Calculated properties

Within r2SCAN, CaBaHf2O6 (Amm2) (on the lattice of CaPbHf2O6) (remark: doubtful) is found to have a harmonic mean of the directional hole effective masses of 1.451 m0.

Ge$_{3}$Si (No. 115) (under +4.5% shear between [100] and [001]) was studied in Tersoff (force field) (remark: without LO-TO splitting), where its top zone-centre optical mode equals 440 cm^-1.

hafnium orthosilicate (No. 69) (uniaxial [010] strain of -1.6%) was studied in MACE-MPA-0 (machine-learned potential), where its strain-induced change in total energy equals 0.960 meV per atom and its σ (uniaxial, tension positive) equals -0.784 GPa.

Within PBE+D3(BJ), HfPtS$_{4}$ (No. 10) is found to have a minimum first-shell distance around Pt of 2.419 Å and a largest Pt–ligand distance in the first coordination shell of 2.443 Å.

Within PET-MAD-S 1.6 (machine-learned potential), anti-CdI2-type dititanium oxide (+1% biaxial strain parallel to (0001)) is found to have a strain-induced change in total energy of 2.411 meV per atom and an average in-plane stress (tensile positive) of 3.112 GPa.

Measurements on unstrained BaZrO3 (cubic perovskite, Pm-3m) find a smallest direct gap of 5.3 eV (Γ-Γ). Within HSEsol, cubic perovskite BZO (uniaxial [111] strain of +1.6%) is found to have a theoretical minimum vertical band gap of 4.830 eV.

In the lab, ZrO2 (Fm-3m) shows a band gap of 5.8 eV (cubic fluorite, indirect). Within PBE0@PBE, cubic zirconium dioxide is found to have a theoretical E$_{gap}$ of 6.12 eV.

Within LDA, ε-Cu3Sn (Pmmn) (-0.75% biaxial strain in the (001) plane) is found to have an electronic DOS in a window of about ±0.2 eV centered on the Fermi energy of 0.256 states/eV per atom, a strain-induced change in total energy of 0.900 meV per atom and an average in-plane stress (tensile positive) of -1.201 GPa.

When TaO2 (I41/a) at ambient pressure is measured, the volume is 11.31 Å³/atom (diffraction). rutile tantalum dioxide (at 3 GPa) was studied in MACE-MPA-0 (machine-learned potential), where its atomic volume equals 11.8 Å3/atom.

SiGe (I-4m2) was studied in HSE06@PBE, where its theoretical minimum vertical band gap equals 1.123 eV.

Within LDA, PbS$_{4}$Si (No. 115) (remark: doubtful) is found to have a harmonic mean of the directional hole effective masses of 1.319 m0.

Within PBEsol, matlockite-type BrFSr is found to have a static dielectric constant ε$_{0}$ of 9.0.

YInGa4N6 (Cm) (+3.6% biaxial strain in the (010) plane) was studied in PET-MAD-S 1.6+D3(BJ) (machine-learned potential), where its atomic volume equals 13.4 Å3/atom.

A two-dimensional structure of BiI$_{6}$Sb (+0.8% in-plane biaxial strain) was studied in PBEsol (remark: without LO-TO splitting), where its top zone-centre optical mode equals 165 cm^-1.

Within PBE, Nb$_{2}$Ru$_{3}$Ta (No. 123) is found to have a cell parameter a of 3.060 Å, a unit cell dimension c of 10.26 Å, a mass density of 11.58 g/cm3, a ⟨d$_{NN}$⟩ of 2.726 Å, a minimum first-shell distance around Ta of 2.694 Å and a largest Ta–ligand distance in the first coordination shell of 2.694 Å.

W3MoSe3Te5 (Pm) was studied in PBE+D3(BJ), where its theoretical E$_{gap}$ equals 0.00 eV.